DFT results

Task: estimate the r2SCAN+rVV10 result for MoS$_{4}$Zr in P$\bar{6}$m2, #187 ((0001) plane strained biaxially by -2.4%) (remark: without LO-TO splitting).
Answer: maximum zone-center phonon frequency (no LO-TO splitting) 448 cm⁻¹

Task: estimate the bond-order (force field) result for CdZnTe2 in P3m1 (-0.8% uniaxial strain along [1-100]).
Answer: volume 31 A^3/atom

Task: estimate the GW (G₀W₀@LDA) result for CdI2-type hafnium disulfide ((0001) plane strained biaxially by -1.5%).
Answer: calculated energy band gap 1.7 eV
In the lab, HfS2 (P-3m1) shows a band gap of 1.96 eV (n-type).

Task: estimate the rSCAN result for H$_{4}$Li$_{4}$Rh in I4/m, #87.
Answer: volume 9 A^3/atom
Measurements on H4Li4Rh (I4/m) find a volume of 9.18 Å³/atom (diffraction).

Q: What does PBE+D3(BJ) give for a sheet of Bi2Te3?
A: The calculated energy band gap is 1.1 eV.

Task: estimate the DFT-PBE result for FeNbO$_{6}$Pb$_{2}$ in P4/mmm, #123 ((001) plane strained biaxially by -1.2%) (remark: not the ground state).
Answer: magnetic moment per atom 0.4 μ_B/atom

Task: estimate the HSE06@PBE result for GeSi2N4 in P21/m (-0.8% biaxial strain in the (001) plane).
Answer: calculated smallest valence-to-conduction band gap at the same k-point 5.065 eV

Task: estimate the DFT (r2SCAN) result for Ge$_{2}$O$_{3}$Zn in C2/m, #12.
Answer: volumetric mass density 5.250 g/cm^3, average nearest-neighbor distance 1.993 angstrom, cell parameter a 8.750 angstrom, unit-cell edge length b 5.131 angstrom, c-axis length 7.896 angstrom and conventional-cell β 112.6 °

Task: estimate the DFT (LDA) result for RhCo11 in Pmm2 (at 20 GPa).
Answer: magnetic moment per atom 1.4 μ_B/atom

Q: What does DFT-PBEsol give for a sheet of WMoS4 (-0.75% uniaxial strain along a shortest lattice vector)?
A: The conduction band minimum below the vacuum level is 4.0 eV.

Q: What does DFT-PBEsol give for copper(I) chloride (CuCl) in I4$_{1}$/amd, #141?
A: The cell parameter a is 6.050 angstrom, the c-axis length is 8.834 angstrom, the volumetric mass density is 4.067 g/cm^3, the average nearest-neighbor distance is 2.125 angstrom, the shortest center-to-vertex distance in the Cu coordination polyhedron is 2.125 angstrom and the longest center-to-vertex distance in the Cu coordination polyhedron is 2.125 angstrom.
Experimentally, CuCl (cubic, F-43m) has a density of 4.14 g/cm³ (298 K).

Task: estimate the PBE+D3 result for BiSbSeTe2 in Cm (-3% biaxial strain in the (001) plane).
Answer: calculated energy band gap 0.0 eV

Task: estimate the rev-vdW-DF2 result for O$_{2}$PtZn in P4/nmm, #129 ((001) plane strained biaxially by -0.75%).
Answer: cell parameter a 3.971 angstrom, c-axis length 6.220 angstrom, volumetric mass density 9.902 g/cm^3, average nearest-neighbor distance 2.050 angstrom, shortest center-to-vertex distance in the O coordination polyhedron 2.035 angstrom and longest center-to-vertex distance in the O coordination polyhedron 2.093 angstrom

Task: estimate the DFT-PBEsol result for C$_{3}$Ge$_{3}$PbSi$_{5}$ in P3m1, #156 (uniaxial strain ε = +0.75% along [1$\bar{1}$00]).
Answer: mean ε$_{trans}$ -0.168 %

Task: estimate the HSE06@PBE result for SrAgSCl in P4/nmm.
Answer: calculated smallest valence-to-conduction band gap at the same k-point 2.189 eV

Task: estimate the PET-MAD-S 1.6 (machine-learned potential) result for CMoSiTi in R3m, #160 (remark: without LO-TO splitting).
Answer: maximum zone-center phonon frequency (no LO-TO splitting) 629 cm⁻¹